Simulation summary

Mo₂S₇SeW₂ in P3m1, biaxially strained by -2% in the (0001) plane / SevenNet-l3i5+D3(BJ) (machine-learned potential) / strain energy: 12.41 meV per atom / average of the two in-plane principal stresses (tension taken as positive): -5.833 GPa
Al₂BGaN₄ in Pm / DFT (LDA) / me*: 0.38 m0
Al₃BN₄ in P3m1, external pressure of 2 GPa / DFT-PBE / mean atomic volume: 9.4 Å3/atom
rock salt lithium chloride, biaxially strained by +3% in the (111) plane / SevenNet-0 (machine-learned potential) / mean atomic volume: 17.6 Å3/atom [experiment: unstrained LiCl (Fm-3m): volume = 17.00 Å³/atom (diffraction)]
HfN₂Zr in P6̄m2 / DFT-PBEsol (remark: doubtful) / ⟨vF⟩: 4.692 10⁵ m/s
YNi2B2C in I4/mmm / DFT-PBE / unit cell dimension a: 3.544 Å / lattice constant c: 10.41 Å / density ρ: 6.094 g/cm3 / mean nearest-neighbor separation: 1.862 Å / min. Y–1NN distance: 2.506 Å / maximum first-shell Y–neighbour separation r_max: 2.506 Å [experiment: a = 3.528, c = 10.546 Å (polycrystal, X-ray diffraction)]
FeNi₂Pt in P2/m, biaxially strained by +2.25% in the (010) plane / DFT-PBEsol / average DOS within approximately ±0.4 eV of the Fermi level: 0.959 states/eV per atom / spin polarisation in the vicinity of the Fermi level: -50.01 % / largest local magnetic moment (spin contribution): 2.974 μB / strain energy: 8.581 meV per atom / average of the two in-plane principal stresses (tension taken as positive): 4.922 GPa
tetragonal barium titanate in P4mm / MACE-MPA-0 (machine-learned potential) / mean atomic volume: 13.4 Å3/atom [experiment: volume = 12.86 Å³/atom (diffraction)]
As₂Ge₂Te₅ in P3̄m1, biaxially strained by +1% in the (0001) plane / rev-vdW-DF2 / mean atomic volume: 27.9 Å3/atom
boron nitride in Fmm2, biaxially strained by +1.5% in the (010) plane / DFT (LDA) / strain energy: 12.87 meV per atom / average of the two in-plane principal stresses (tension taken as positive): 15.84 GPa
Ag₃AuIn₂ in P6̄m2, biaxially strained by +3.6% in the (0001) plane, cell otherwise fixed / r2SCAN+D3(BJ) / average DOS within approximately ±0.2 eV of the Fermi level: 0.224 states/eV per atom
BaFe₃Ni₆P₅ in P6₃/mmc / DFT-PBE / unit cell dimension a: 6.732 Å / lattice constant c: 10.05 Å
B2NP in Pmm2 / mBJ / orientationally averaged effective hole mass (harmonic average): 0.567 m0
AuCuSbSn in P3m1 / DFT-PBEsol / heat of formation: -0.11 eV atom⁻¹
GeSiSn₂ in R3m / DFT-PBE / unit cell dimension a: 4.335 Å / lattice constant c: 21.24 Å / density ρ: 4.873 g/cm3 / mean nearest-neighbor separation: 2.544 Å
aluminum selenide in Cc / DFT-r2SCAN / computed smallest valence-to-conduction band gap at the same k-point: 2.532 eV [experiment: band gap = 3.1 eV (α, monoclinic)]
Ba₃Sn₂Te₇ in I4/mmm, external pressure of 2 GPa / MACE-MPA-0 (machine-learned potential) / mean atomic volume: 36.3 Å3/atom
PbSSeZn in Amm2 / DFT (LDA) / average DOS within approximately ±0.2 eV of the Fermi level: 0.318 states/eV per atom / ⟨vF⟩: 4.483 10⁵ m/s
AsMgNa in P4/nmm / DFT-PBE / mean atomic volume: 23.4 Å3/atom [experiment: volume = 23.26 Å³/atom (diffraction)]
CoAl3 in R-3m / EAM (force field) (remark: doubtful: it relaxed to a cell whose proportions differ from the given one's by over 8%) / Voigt–Reuss–Hill shear modulus: 38.98 GPa / VRH-averaged elastic modulus E: 101.5 GPa / elastic constant C11: 155.1 GPa / elastic constant C12: 67.41 GPa / elastic constant C13: 53.94 GPa / elastic constant C33: 120.8 GPa
Sn3Se2Te in P-3m1, +1.5% biaxial strain in the (0001) plane / DFT-PBE (remark: without LO-TO splitting) / maximum zone-center phonon frequency (no LO-TO splitting): 143 cm^-1
lanthanum hexaboride in Pm3̄m / DFT-PBEsol / unit cell dimension a: 4.131 Å / density ρ: 4.800 g/cm3 / mean nearest-neighbor separation: 1.847 Å / min. La–1NN distance: 3.035 Å / maximum first-shell La–neighbour separation r_max: 3.035 Å [experiment: a = 4.16 Å (CaB6 type (D21)), density = 4.6 g/cm³]
BST50 in P4/mmm, uniaxially strained by -1.2% along [100] / PET-OMAD-S (machine-learned potential) / mean atomic volume: 12.1 Å3/atom
Mo₂ScTa in P2/m / PET-OMAD-S (machine-learned potential) / mean atomic volume: 16.8 Å3/atom
Fe₂MnNi₈Pt in P4mm / DFT-r2SCAN (remark: doubtful: it includes the strain energy of another functional's geometry) / heat of formation: -0.19 eV atom⁻¹
C₄Ta₃Ti in Pmmm, uniaxially strained by +1.5% along [010] / DFT-PBE / mean atomic volume: 11.1 Å3/atom
calcite-type gallium borate in R3̄c / DFT-HSE06 / computed smallest valence-to-conduction band gap at the same k-point: 6.301 eV
In2STe2, sheet / PBE+D3 (remark: doubtful) / E_vac − EF: 5.65 eV
F₄ScTl in P4/mmm, uniaxially strained by +2% along [001] / DFT-PBEsol / mean atomic volume: 17.9 Å3/atom
Ga₂NP in P6̄m2 / DFT-r2SCAN (remark: doubtful) / average DOS within approximately ±0.2 eV of the Fermi level: 0.038 states/eV per atom
S₅Te₃W₄ in Pm / r2SCAN+rVV10 / orientationally averaged effective hole mass (harmonic average): 0.743 m0
Fe3CoPt3Ni5 in Pmmm / DFT (LDA) (remark: doubtful: it includes the strain energy of another functional's geometry) / heat of formation: -0.08 eV atom⁻¹